DFT results

When CaRu₂SiP (space group Fmm2) is calculated with PBEsol+DMFT, the max. long-lived d moment (PM state) is 0.074 Bohr magnetons, the maximum instantaneous local moment of a d shell is 1.404 Bohr magnetons and the quasiparticle mass enhancement 1/Z is 1.090. When a neutral Sn interstitial in TiSnPt2Se8 (space group C2/m) (24-atom cell, from the pure elements) is calculated with DFT (r2SCAN) (remark: doubtful: it includes the strain energy of another functional's geometry), the ΔE_f is 1.06 eV. We ran vdW-DF2 on Ge substituting for Ga in La2GaN3 (space group C2/c) (1 in 4) and found that its computed widest DOS gap near the Fermi level E_F is 1.575 eV and its computed energy gap between occupied and unoccupied states is 0.000 eV. We ran DFT (PBEsol) on Ti6WO12 (space group R-3) and found that its magnetic moment is 0.32 μ_B/atom. We ran HISS on the (001) surface of Au₅In₂ (space group C2/c) (3.8 Å thin film) and found that its density of electronic states g(E) within roughly 0.2 eV on either side of the Fermi level is 0.205 states/eV per atom. We ran MACE-MPA-0 (machine-learned potential) on Ta₅WC₆ (space group C2/m) and found that its min. optical phonon freq. at Γ (imag. as negative) is -25.53 cm⁻¹. When BaZn₂Al₄Ga (space group Immm) is calculated with DFT (r2SCAN), the D_calc is 4.620 g/cm3, the mean nearest-neighbor separation is 2.639 angstrom, the a is 4.351 angstrom, the cell parameter along the b axis is 7.314 angstrom, the length of lattice vector c is 10.07 angstrom and the mean bond length at the Al site for 2-fold coordination is 2.619 angstrom. We ran DFT (PBEsol) on LaTi₂B₂ (space group Fmmm) and found that its density of electronic states g(E) within roughly 0.4 eV on either side of the Fermi level is 0.798 states/eV per atom. When CeCr₄Mn₃O₁₂ (space group Im3̄) is calculated with HLE17 (remark: not the ground state), the density of electronic states g(E) within roughly 0.4 eV on either side of the Fermi level is 0.251 states/eV per atom, the spin polarization P close to the Fermi level is 100 % and the maximum spin magnetic moment on a single atom is 3.984 Bohr magnetons. When Fe incorporated on the Rh sublattice in RhAs₃ (rhodium triarsenide) (space group Im3̄) (1 out of 8) is calculated with DFT (PBEsol), the computed energy gap between occupied and unoccupied states is 0.000 eV. When Au incorporated on the Zn sublattice in ZnN₆ (space group C2) (Au doping level: 25%) is calculated with DFT (r2SCAN), the computed widest DOS gap near the Fermi level E_F is 2.102 eV and the computed energy gap between occupied and unoccupied states is 0.400 eV. When Ba2BiNbO6 (space group I4/m) is calculated with hybrid DFT (HSE06), the computed widest DOS gap near the Fermi level E_F is 3.298 eV and the computed energy gap between occupied and unoccupied states is 3.298 eV. In experiments on Ba2BiNbO6 (double perovskite, R-3), the band gap is 2.8 eV (film, 300 K, UV-vis-NIR absorption).